With MS2, we obtain for cubic La2O3 (Ia-3) a formation energy per atom of -3.50 eV/atom. In the lab, La2O3 (hexagonal, P-3m1) shows a formation enthalpy of -428.7 kcal/mol (298.15 K).
Calculations on pyrite-type NiS2 with revPBE yield a bulk modulus B of 84 GPa. Experiment gives NiS2 (Pa-3) a bulk modulus of 109 GPa (vaesite, isothermal, linear P-V fit to 4 GPa, static compression).
Calculations on sillenite-type Bi12GeO20 with revTPSS yield an average volume per atom of 15.8 Å^3/atom. As measured, Bi12GeO20 (I23) has a volume of 15.82 Å³/atom (diffraction).
With HSEsol, we obtain for tetragonal InAgS2 a calculated lowest direct bandgap of 1.40 eV. Measurements on InAgS2 (I-42d) find a band gap of 1.9 eV (chalcopyrite, 298 K, low-temperature form).
Calculations on NdB6 (Pm-3m, cubic) with rev-vdW-DF2 yield a formation energy per atom of -0.49 eV/atom. As measured, it has a formation enthalpy of -327 kJ/mol (at 298 K).
Calculations on MgFe2O4 (Imma) with HSEsol (remark: in the model cell's axes, which needn't be the real crystal's) yield an elastic tensor component C11 of 327 GPa, an elastic tensor component C12 of 114 GPa, an elastic tensor component C13 of 146 GPa, an elastic tensor component C33 of 286 GPa, an elastic tensor component C44 of 104 GPa and an elastic tensor component C66 of 66.4 GPa.
With vdW-DF2, we obtain for zinc-blende BeS (F-43m) a unit-cell edge length a of 4.932 Å. In the lab, BeS (F-43m) shows a = 4.85 Å (zincblende, 298 K).
With r2SCANh, we obtain for Ga3Pr3Ge2O10S3 (P-62c, hexagonal) (remark: 4f levels left out) a calculated VBM–CBM gap of 4.53 eV.
With B3LYP, we obtain for Fe2YbO4 (R-3m, rhombohedral) an average volume per atom of 12.5 Å^3/atom. When Fe2YbO4 (R-3m) is measured, the volume is 12.33 Å³/atom (diffraction).
Calculations on CrNaSi2O6 pyroxene with DFT (LDA) yield a site-resolved spin magnetic moment of Cr of 2.27 μB. When CrNaSi2O6 (C2/c) is measured, the ordered moment is 2.3 μB (for Cr).
With rev-vdW-DF2, we obtain for ScGdS3 (Pnma, orthorhombic) an average volume per atom of 21.2 Å^3/atom. Experimentally, ScGdS3 (Pnma) has a volume of 21.24 Å³/atom (diffraction).
With B3LYP, we obtain for Ni3V2O8 (Cmce) a unit-cell edge length a of 5.993 Å, a b-axis length of 11.491 Å and a cell length c of 8.301 Å. Experimentally, it has a = 5.906, b = 11.38, c = 8.24 Å (diffraction, on the paper's own axes).